Crystal & Space group & System & Method & Remark & Result & measured \\
\hline
MgMnBi2S4Cl2 & C2/m & neutral H interstitial, 30-atom cell & HSE06 & not the ground state & largest displacement of a host atom 0.348 Å & - \\
(110)-oriented Ge$_{3}$C$_{2}$ surface & Imm2 & 8.1 Å slab & r2SCAN & - & ionization energy 4.8 eV & - \\
intermetallic MgZrIrAl & F$\bar{4}$3m & substitutional Ta on the Zr site ($\mathrm{Ta_{Zr}}$), sublattice concentration 1/8 & SOGGA11-X & doubtful & M$_{tot}$ per cell 0.250 μ_B; maximum spin magnetic moment on a single atom 0.061 μ_B & - \\
(110)-oriented intermetallic NbMo$_{8}$ surface & I4/mmm & 13.3 Å slab & HSE06 & - & calculated band-gap energy 0.0 eV & - \\
intermetallic Pt$_{7}$Cu & Fm$\bar{3}$m & - & r2SCAN+rVV10 & - & average DOS within approximately ±0.4 eV of the Fermi level 1.119 states/eV per atom & - \\
CuRh2O4 & Fd-3m & F substituting for O, 1 in 16 & vdW-DF & doubtful: it includes the strain energy of another functional's geometry & substitutional energy -0.6 eV & - \\
Ba6Mg2In & Fmmm & neutral Ba vacancy (next to 9 Ba, 1 In and 3 Mg), 27-atom cell, from the pure elements & PBEsol & - & formation energy 1.5 eV & - \\
cesium lithium yttrium iodide (Cs$_{2}$LiYI$_{6}$) & Fm$\bar{3}$m & neutral antisite Y on the Li sublattice ($\mathrm{Y_{Li}}$), relative to the pure elements, supercell of 40 atoms & PBEsol & doubtful & formation energy 1.6 eV & - \\
Co2Pt4CuAl & Cm & (010) surface, 6.8 Å film & PET-OMat-S (machine-learned potential) & - & surface energy γ 1.8 J/m^2 & - \\
Ti$_{5}$NbC$_{3}$N$_{3}$ & P3m1 & neutral antisite Ti on the Nb sublattice ($\mathrm{Ti_{Nb}}$), relative to the pure elements, supercell of 48 atoms & PET-MAD-S 1.6 (machine-learned potential) & - & formation energy -1.3 eV & - \\
K2Te3 & Pnma & Sr substituting for K, 1 in 16 & PET-MAD-S 1.6 (machine-learned potential) & - & substitutional energy -1.4 eV & - \\
lanthanum palladium silicide (LaPd$_{6}$Si$_{4}$) & P$\bar{6}$m2 & substitutional Bi on the Si site ($\mathrm{Bi_{Si}}$) (9-fold site), sublattice concentration 1/12 & PBEsol & - & average DOS within approximately ±0.4 eV of the Fermi level 0.457 states/eV per atom & - \\
AlB2-type HfB2 & P6/mmm & W substituting for Hf, 1 in 8 & r2SCAN & - & average DOS within approximately ±0.4 eV of the Fermi level 0.153 states/eV per atom & - \\
ordered ScTa$_{0.5}$Nb$_{0.5}$O$_{4}$ & C2 & neutral O vacancy defect ($\mathrm{Vac_{O}}$) (site 2 of 4), relative to the pure elements, supercell of 24 atoms & r2SCAN & - & formation energy 6.0 eV & - \\
L10 TaIr & - & neutral Ta vacancy defect ($\mathrm{Vac_{Ta}}$), 32-site supercell & PBEsol & - & average DOS within approximately ±0.4 eV of the Fermi level 0.731 states/eV per atom & - \\
intermetallic Mn$_{3}$Co$_{5}$Ni$_{2}$ & P4/mmm & - & HSE06 & not the ground state; doubtful: it includes the strain energy of another functional's geometry & ΔE$_{f}$ 0.1 eV atom⁻¹ & - \\
intermetallic HfMnCu$_{4}$Ga$_{2}$ & P4/mmm & - & PET-OMat-S (machine-learned potential) & - & volume 14 A^3/atom & - \\
ordered Cd$_{0.8}$Hg$_{0.2}$S$_{0.6}$Se$_{0.4}$ & R3m & - & PBEsol & - & bulk modulus B$_{0}$ 57 GPa & - \\
Y$_{8}$CSe$_{3}$S$_{4}$ & R$\bar{3}$m & neutral Se vacancy defect ($\mathrm{Vac_{Se}}$), 32-site supercell & HSE06 & - & average DOS within approximately ±0.4 eV of the Fermi level 0.309 states/eV per atom & - \\
Ti2TaCo3 & P4/mmm & - & HSEsol & - & average DOS within approximately ±0.4 eV of the Fermi level 0.639 states/eV per atom & - \\
TaRuSi & P21/m & (010) surface, 7.4 Å film & r2SCAN+SOC & doubtful: it includes the strain energy of another functional's geometry & surface energy γ 2.9 J/m^2 & - \\
Ga2TaSbO8 & Cmmm & Ge substituting for Ga, 1 in 8 & r2SCAN+D3(BJ)-ATM & doubtful: the moment doesn't fit the electron count, so bands are partly filled on this k-mesh & calculated maximum bandgap in the neighbourhood of the Fermi energy 2.172 eV; calculated E$_{gap}$ (HOMO-LUMO) 0.000 eV & - \\
CdTe & I4/m & - & PBEsol & - & volume 40 A^3/atom & CdTe (F-43m): volume = 34.01 Å³/atom (diffraction) \\
WRh2 & Pnma & (010) surface, 4.3 Å film & SOGGA & doubtful: it includes the strain energy of another functional's geometry & surface energy γ 3.0 J/m^2 & - \\
titanium vanadium carbide (Ti$_{3}$V$_{2}$C$_{5}$) & C2/m & neutral vanadium vacancy defect ($\mathrm{Va_{V}}$), 30-site supercell & PBEsol & - & average DOS within approximately ±0.4 eV of the Fermi level 0.329 states/eV per atom & - \\
Mg3Y3Au2Ga & P-62m & - & r2SCAN+SOC & - & average DOS within approximately ±0.4 eV of the Fermi level 0.587 states/eV per atom & - \\
Mo4Co3 & Cmmm & - & r2SCAN & - & lattice parameter a 4.728 Å; b-axis lattice constant 8.190 Å; cell parameter along the c axis 4.739 Å & - \\
intermetallic Pd$_{4}$Pt$_{4}$In & I4/mmm & - & r2SCAN & - & second-order elastic constant C$_{33}$ 257.9 GPa; second-order elastic constant C$_{44}$ 89.57 GPa; Pt$_{8}$In–Pd$_{8}$In mixing energy (I4/mmm endmembers as reference) -30.52 meV/atom; Poisson's ratio (Voigt–Reuss–Hill average) 0.370; longitudinal wave velocity of the polycrystalline aggregate 4.291 km s⁻¹; v$_{t}$ (polycrystal) 1.949 km s⁻¹ & - \\
hexagonal HgO & - & substitutional Au on the Hg site ($\mathrm{Au_{Hg}}$), sublattice concentration 1/12 & HSE06+D3(BJ) & - & calculated E$_{gap}$ (HOMO-LUMO) 1.338 eV; M$_{tot}$ per cell 1 μ_B; maximum spin magnetic moment on a single atom 0.384 μ_B & - \\
PdPbF6 & R-3m & (11-20) surface, 3.7 Å film & PBEsol & - & surface energy γ 0.2 J/m^2 & - \\
zirconium tungsten aluminum carbide (Zr$_{3}$W$_{3}$Al$_{2}$C$_{4}$) & P3m1 & substitutional Ta on the Zr site ($\mathrm{Ta_{Zr}}$) (site 2 of 3), sublattice concentration 1/12 & SevenNet-0 (machine-learned potential) & - & substitutional energy 0.1 eV & - \\
anticotunnite Mg$_{2}$Si & - & substitutional Sb on the Si site ($\mathrm{Sb_{Si}}$), sublattice concentration 1/16 & r2SCAN & - & average DOS within approximately ±0.4 eV of the Fermi level 0.151 states/eV per atom & - \\